Compound & Space group & experimental value & Functional & Result \\
\hline
Ag$_{2}$Cl$_{9}$K$_{3}$Pd & P$\bar{3}$m1, No. 164 & - & r2SCAN+rVV10 & theoretical bandgap energy 0.0 eV \\
Pt$_{4}$Sc$_{3}$Zn & P4/mmm, No. 123 & - & r2SCAN & Re(ε) at 633 nm -1.9; imaginary permittivity ε″ at 633 nm 14 \\
C$_{7}$H$_{14}$CuN$_{4}$S$_{2}$ & P2$_{1}$, No. 4 & - & r2SCAN+rVV10 & conduction-band density-of-states effective mass 14 m_0; conduction-band effective DOS at 300 K 1.3e+21 cm^-3; energy offset of the next same-spin conduction band 0.00 eV; spin splitting between the conduction band edges 2.97 eV; hole effective mass m$_{h}$* 4.7 m_0; m*$_{DOS}$,h 3.8 m_0 \\
CaO$_{8}$P$_{2}$V & C2/m, No. 12 & - & r2SCAN+U & 3d orbital population per V atom (occupied states) 2.9; mean energy of the filled vanadium 3d states measured from the valence band edge -3.33 eV; 3p orbital population per P atom (occupied states) 1.0; mean energy of the filled phosphorus 3p states measured from the valence band edge -5.58 eV; 2p orbital population per O atom (occupied states) 5.0; mean energy of the filled oxygen 2p states measured from the valence band edge -3.40 eV \\
CsCuNpSe3 & Cmcm & - & r2SCAN+rVV10 shifted to the HSE06 gap & theoretical energy difference ΔE (absorption onset minus band gap) 0.33 eV; direct absorption edge (α = 10 μm⁻¹) 2.32 eV; direct contribution to the absorption coefficient at 589 nm 0.61 per μm; photovoltaic efficiency limit of a 0.5 μm film from direct optical transitions 16.7 % \\
F$_{4}$Hg$_{2}$Pu & C2/m, No. 12 & - & HSE06 & theoretical bandgap energy 0.0 eV \\
O$_{6}$Si$_{2}$TlY & C2/c, No. 15 & - & r2SCAN & 3p orbital population per Si atom (occupied states) 0.9; mean energy of the filled silicon 3p states measured from the valence band edge -4.84 eV; 2p orbital population per O atom (occupied states) 5.1; mean energy of the filled oxygen 2p states measured from the valence band edge -2.95 eV \\
BrNd$_{3}$S$_{8}$Si$_{2}$ & C2/c, No. 15 & volume = 22.97 Å³/atom (diffraction) & r2SCAN & V/N 24 Å³ per atom \\